DFT results

| Formula | Symmetry | Method | Remark | Maximum zone-center phonon frequency (no LO-TO splitting) [cm⁻¹] | experiment |
|---|---|---|---|---|---|
| Nd2Zr2O7 | Fd-3m | PBE0 | without LO-TO splitting | 763 | - |
| rock salt CoO | - | r2SCAN+U | without LO-TO splitting | 371 | highest zone-centre phonon = 336 cm⁻¹ (at room temperature, by infrared reflectivity, on a single crystal) |
| Li$_{3}$NiCoMnO$_{6}$ | C2 | r2SCAN+D3 | without LO-TO splitting | 616 | - |
| NdVO4 | I41/amd | PBE | without LO-TO splitting | 862 | highest zone-centre phonon = 871 cm⁻¹ (Raman) |
| rock-salt SrSe | Fm-3m | LDA | without LO-TO splitting | 143 | zone-centre TO phonon = 141 cm⁻¹ |
| BiCu3S3 | P212121 | rVV10 | without LO-TO splitting | 329 | BiCu3S3 (P212121): highest zone-centre phonon = 331 cm⁻¹ (film, Raman) |
| chalcostibite CuSbS$_{2}$ | Pnma | OFR2 | without LO-TO splitting | 340 | CuSbS2 (orthorhombic chalcostibite, Pnma): highest zone-centre phonon = 332 cm⁻¹ (film, Raman spectroscopy) |
| alpha-Na$_{3}$SbS$_{4}$ | - | PBEsol, harmonic, on the crystal relaxed again in that | without LO-TO splitting | 380 | - |